Computed values

Crystal	Symmetry	System	lab value	Theory	Remark	Result
Y4SiO8	C2/m, monoclinic	-	-	DFT (r2SCAN)	-	mean electron effective mass 0.57 m_e
SrPdPO6	P312, trigonal	-	-	BLYP	-	calculated band gap 0.00 eV
Sc3Cu2Cd	P4/mmm	-	-	DFT (LDA)	-	formation energy -0.29 eV/atom
Eu2Ni3	P-3m1, trigonal	-	-	SevenNet-l3i5 (machine-learned potential)	doubtful: it relaxed to a cell whose proportions differ from the given one's by over 8%	lowest optical phonon at the zone centre (negative if imaginary) 35.19 cm⁻¹
Cs2Rb2HgSb2	R-3m, rhombohedral	same cell size and shape as Cs2K2HgSb2	-	DFT (r2SCAN)	-	shear modulus (Hill average) 4.96 GPa; Young's modulus (Hill average) 13.24 GPa; elastic constant C11 20.56 GPa; elastic constant C12 9.77 GPa; elastic constant C13 7.51 GPa
ZnHfO3	R3c, rhombohedral	-	-	HSE06+BSE	-	refractive index at 589 nm with excitons 2.168
CaCdCu4O6	P21/m	-	-	DFT-PBEsol	without LO-TO splitting	highest zone-center phonon frequency 609 cm-1
MnFe3	P4/mmm, tetragonal	-	-	PET-OMat-S (machine-learned potential)	-	volume 11.2 Å³/atom
MnCoSi	I4mm	-	-	DFT-PBEsol	-	bulk modulus 233 GPa
Mn2SnGe	I4mm	+1% biaxial strain in the (001) plane	-	hybrid DFT (HSE06)	-	density of states within about 0.2 eV of the Fermi level 0.214 states/eV per atom; mean Fermi velocity 2.572 10⁵ m/s; energy relative to the unstrained cell 1.606 meV/atom; mean in-plane stress, positive in tension 2.046 GPa
BaPdRhGe2	C2, monoclinic	-	-	DFT (r2SCAN)	-	volume 22.0 Å³/atom
TiNb2S2Se4	P3m1, trigonal	-	-	rev-vdW-DF2	-	formation energy -1.01 eV/atom
In2HfSiO7	Cm, monoclinic	+1.6% [001] uniaxial strain, lateral dimensions fixed	-	GW (G0W0 from HSE06)	-	calculated band gap 5.17 eV
CdCu2I4	I-42m, tetragonal	-	-	hybrid DFT (HSE06)	-	formation energy -0.60 eV/atom
CeSeF	P4/nmm, tetragonal	-	-	DFT-PBEsol	-	volume 18.9 Å³/atom
Sb	Imma, orthorhombic	-	Sb (R-3m): volume = 29.99 Å³/atom (78 K, diffraction)	HSE06+D3(BJ)	-	volume 28.3 Å³/atom
W2Co3PtNi2	Pmm2, orthorhombic	-	-	OFR2	-	density of states within about 0.2 eV of the Fermi level 0.776 states/eV per atom
Cd6MnTe7	R3m, rhombohedral	-	-	DFT (r2SCAN)	-	formation energy -0.56 eV/atom
wurtzite BeTe	-	-	-	DFT (r2SCAN)	-	volume 22.7 Å³/atom
Li2C2N2SeS	Pm, monoclinic	-	-	SCAN0	-	calculated band gap 6.19 eV
Rb3NiO2	P4_2/mnm, tetragonal	-	-	PBEsol+DMFT	-	largest lasting moment of a d shell in the paramagnet 1.042 μB; largest instantaneous moment of a d shell 1.196 μB
Ta4ReWMnCu	Pmm2, orthorhombic	-	-	PET-OMat-S (machine-learned potential)	-	formation energy -0.14 eV/atom
MnFe8Pd2Ni	Pmm2	-	-	DFT-PBEsol	doubtful	calculated band gap 0.00 eV
W2FePt9	P4/mmm, tetragonal	-	-	PET-OMat-S (machine-learned potential)	-	bulk modulus 239 GPa